HSE06+D3(BJ) predicts that C14H4Se12 in P-1 has a theoretical direct gap Eg,dir of 1.787 eV and an orientationally averaged effective hole mass (harmonic average) of 1.278 m_e. HSE06+D3 predicts that C2H6Cl5TaTe in #36 (shear strain of +3.6% between the [010] and [001] directions) has a theoretical direct gap Eg,dir of 2.803 eV, a strain energy of 0.336 meV per atom and a τ_shear of 0.175 GPa. PBEsol+SOC gives Cs2TeI6 in Fm-3m a theoretical direct gap Eg,dir of 1.428 eV. PBE0 predicts that CsNa2P in R3m has a theoretical direct gap Eg,dir of 1.226 eV. HSE gives yttrium monoaluminate in #62 (under biaxial strain of -0.5% in the (001) plane) a theoretical direct gap Eg,dir of 7.443 eV, a strain energy of 0.694 meV per atom and an average in-plane stress (σxx + σyy)/2 (tensile > 0) of -1.920 GPa. r2SCANh predicts that Cd2Be3Te5 in I-4m2 has a theoretical direct gap Eg,dir of 2.704 eV. HSE gives MgCu2SiS4 in Pmn21 (+1% biaxial strain in the (001) plane) a theoretical direct gap Eg,dir of 3.045 eV. Experimentally, unstrained MgCu2SiS4 (Pmn21) has a band gap of 3.2 eV (powder, UV/Vis/NIR diffuse reflectance). HSE predicts that ordered Mg0.2Hg0.4Zn0.4Te in #20 has a theoretical direct gap Eg,dir of 1.160 eV. vdW-DF2 predicts that YAuSnS3 in #63 has a theoretical direct gap Eg,dir of 1.145 eV. HSE predicts that 8H-carborundum in #186 has a theoretical direct gap Eg,dir of 3.883 eV and an orientationally averaged effective hole mass (harmonic average) of 0.588 m_e. When SiC (3C, F-43m) is measured, the smallest direct gap is 5.8 eV (X5v-X1c critical point transition, assigned with band calculation, reflectivity). When SiC (phase not stated) is measured, the hole mass is 1 m_e. r²SCAN predicts that In3Al2BP6 in #156 (remark: doubtful: the gap is so narrow that the bands may be crossed or inverted) has a theoretical direct gap Eg,dir of 0.100 eV. HSE predicts that CoTeBr in #156 has a theoretical direct gap Eg,dir of 2.305 eV and an orientationally averaged effective hole mass (harmonic average) of 0.735 m_e. GW (G0W0 from HSE06) gives Zn2SnSe4 in #121 a theoretical direct gap Eg,dir of 2.178 eV. M06-SX predicts that Mg2PbSnTe4 in #10 has a theoretical direct gap Eg,dir of 0.483 eV. SCAN predicts that Sr3Sb2P in #189 has a theoretical direct gap Eg,dir of 1.087 eV. HSE gives Na4KI5 in R-3m (on the lattice of Na4AgI5) a theoretical direct gap Eg,dir of 4.856 eV. DD-r2SCANH predicts that C2H6Cl2SO in #4 (under 2 GPa pressure) has a theoretical direct gap Eg,dir of 4.897 eV. PBE0@PBE predicts that Ga2AlP3 in #8 has a theoretical direct gap Eg,dir of 2.943 eV. HSE gives Cd3Zn3Se5Te in #156 a theoretical direct gap Eg,dir of 1.354 eV. WC gives AuSb3O6 in P2/m a theoretical direct gap Eg,dir of 0.543 eV. M08-SO predicts that ordered Mg0.5Hg0.25Zn0.25Te in #156 has a theoretical direct gap Eg,dir of 2.817 eV and a median photon energy of the optical transitions of 6.944 eV. HSE gives TiSnPtTe6 in Cm (-1.2% biaxial strain in the (010) plane) (remark: doubtful) a theoretical direct gap Eg,dir of 0.669 eV. HSE predicts that ScGaO3 in #15 has a theoretical direct gap Eg,dir of 5.399 eV. SCAN0 predicts that ordered CdSn0.5Si0.5P2 in #82 has a theoretical direct gap Eg,dir of 2.823 eV. DD-RSH-CAM gives Cs2ThI6 in Fm-3m a theoretical direct gap Eg,dir of 5.052 eV. PBE0 predicts that SiP2O6F2 in P-3 (+0.75% biaxial strain in the (0001) plane) has a theoretical direct gap Eg,dir of 9.456 eV. HSE predicts that ZnPb4Se5 in #166 has a theoretical direct gap Eg,dir of 0.654 eV. r²SCAN gives hafnium dioxide in #31 (shear strain of +2.25% between the [100] and [010] directions) a theoretical direct gap Eg,dir of 4.624 eV. Experiment gives unstrained HfO2 (phase not stated) a smallest direct gap of 5.9 eV. HSE gives ordered Mg0.5Hg0.5S0.25Te0.75 in #160 (at the lattice parameters of Cd2Hg2STe3) a theoretical direct gap Eg,dir of 0.173 eV. HSE06+D3 gives monochlorogermane in #36 (under 2 GPa pressure) a theoretical direct gap Eg,dir of 6.123 eV. HSE06+D3(BJ) predicts that ordered Hf0.5Zr0.5Se1.75Te0.25 in #8 (under 1.5 GPa pressure) (remark: doubtful: the gap is so narrow that the bands may be crossed or inverted) has a theoretical direct gap Eg,dir of 0.107 eV. HSE06+D3(BJ) predicts that Ti2PtS6 in #164 (at the lattice parameters of Hf2PtS6) has a theoretical direct gap Eg,dir of 0.857 eV.